Formula	Space group	Case	measured	Method	Remark	Cell volume per atom [Å³ per atom]
Sn2Au4SbBi	I4/mmm, No. 139	-	-	GGA-PBEsol	-	23.2
AlBAsSb	Pmm2, No. 25	[001] axis strained uniaxially by +4.5%	-	PET-OMat-S (machine-learned potential)	-	21.5
AuCs5SOSe	P4mm, No. 99	-	-	r2SCAN+D4	-	43.5
CuKO	I4/mmm, No. 139	-	volume = 19.82 Å³/atom (diffraction)	GGA-PBEsol	-	19.3
Sn2HfS6	R-3, No. 148	under 2 GPa	-	optPBE-vdW	-	22.6
GaAl3N2AsP	Cm, No. 8	-	-	N12	-	14.9
InGeGaTe3	Fmm2, No. 42	-	-	r²SCAN	-	28.2
Ga3AlIn2Sb6	P1, No. 1	-	-	r²SCAN	-	30.9
Hf2MoN	Immm	-	-	r2SCAN+SOC	-	16.1
Ga3InAs4	Pmm2, No. 25	(010) biaxial strain, ε = -0.5%	-	r²SCAN	-	23.9
Ir2Hf2Ca	Fmmm, No. 69	-	-	HSE12s	-	22.0
Al5PSb4	R3m	at 3 GPa	-	r²SCAN	-	26.4
GaCo2Nb2Sb	I-42d, No. 122	-	-	GGA-PBEsol	-	16.1
SnPbSe2	P4/mmm, No. 123	(001) biaxial strain, ε = -0.8%	-	r2SCAN+SOC	-	27.8
rock salt aluminum nitride	-	-	AlN (P63mc): volume = 10.43 Å³/atom (diffraction)	HSE	-	8.2
CS14	R-3m	at 6 GPa	CS14 (R-3m) at ambient pressure: volume = 25.30 Å³/atom (diffraction)	SevenNet-0+D3(BJ) (machine-learned potential)	-	19.9
Fe2LaSiP	I4mm, No. 107	-	-	r²SCAN	-	15.8
ZnHg2Cd2Se5	R3m, No. 160	(10-10) biaxial strain, ε = +2.4%	-	GGA-PBEsol	-	27.8
Hg2Zn4S5Se	R3m	-1% biaxial strain in the (0001) plane	-	HSE	-	22.1
SnZnCa	P6_3mc, No. 186	under 0.5 GPa	SnZnCa (P63mc) at ambient pressure: volume = 23.86 Å³/atom (diffraction)	r²SCAN	-	23.4
infinite-layer SrCuO2	P4/mmm	-	-	GGA-PBEsol	-	12.9
Rb6OTe2	Fm-3m, No. 225	-	-	N12	-	38.6
AlTlZnSe2STe	P1, No. 1	-	-	GGA-PBEsol	-	26.1
Mg2La2Pd	I4/mmm	+3% biaxial strain in the (001) plane	-	GGA-PBEsol	-	26.8
W2OF8	C2/m	+1.2% biaxial strain in the (001) plane	-	rVV10	-	15.9
tin ditelluride	P-3m1, No. 164	-	-	LDA	-	29.6
AgSnGaF6	P3	-1.5% biaxial strain in the (0001) plane	-	PBEsol+D3(BJ)	doubtful: this method may have relaxed the cell to another structure than the given one	12.3
NbHf2Si	P4/mmm, No. 123	-	-	rSCAN	-	18.4
PdNi5Ti2	C222, No. 21	-	-	EAM (force field)	-	13.0
Fr2AsP2	Fmmm, No. 69	-	-	GGA-PBEsol	-	37.4
phenacite-type germanium nitride	-	under 5 GPa	-	optB88-vdW	-	12.4
CoTa2	I4/mcm, No. 140	-	volume = 15.49 Å³/atom (diffraction)	HSE	-	15.2